Calculations on fluorite-type BaCl2 with LDA yield a cell volume per atom of 30.4 Å³/atom. Measurements on BaCl2 (Fm-3m) find a volume of 32.95 Å³/atom (diffraction).
With LDA, we obtain for CuLaSi3 (I4mm) (remark: doubtful: it includes the strain energy of another functional's geometry) a formation energy of -0.47 eV/atom.
Calculations on Ru2HfSc2 (P-3m1) with HSE06 yield a formation energy of -0.51 eV/atom.
With PBEsol, we obtain for 15R-SiC an ε(0) of 10.6. Experimentally, it has a static permittivity of 9.7 (15R, in the basal plane).
With LDA, we obtain for Ba3InO (Pm-3m) a Poisson's ratio (Hill) of 0.291, a speed of sound (longitudinal, polycrystalline) of 3.398 km s⁻¹, a S-wave velocity of the polycrystalline material of 1.845 km s⁻¹ and an elastic-constant Debye temperature TD of 195.0 K.
Calculations on BiRbK2F6 (R3) (+2% biaxial strain in the (11-20) plane) with DD-RSH-CAM yield a calculated Eg (direct) of 9.441 eV.
With rSCAN, we obtain for AlNaAsH (P63mc) (at 12 GPa) a cell volume per atom of 15.0 Å³/atom.
With rVV10, we obtain for C2F6O3 (P-1) (at 6 GPa) (remark: without LO-TO splitting) a highest optical phonon frequency at Γ of 1219 cm-1.
Calculations on VScB4 (P6/mmm) with PET-OMAD-S (machine-learned potential) yield a compression modulus of 216 GPa.
With HSE06, we obtain for SnK2SeTe (P21/m) a calculated band gap of 1.28 eV.
Calculations on Sc3Sn (P63/mmc) with r²SCAN yield a formation energy of -0.49 eV/atom.
Calculations on SnHg2GeAsP3 (P1) with r²SCAN yield a mean As–neighbor distance (4 nearest neighbors) of 2.593 angstrom.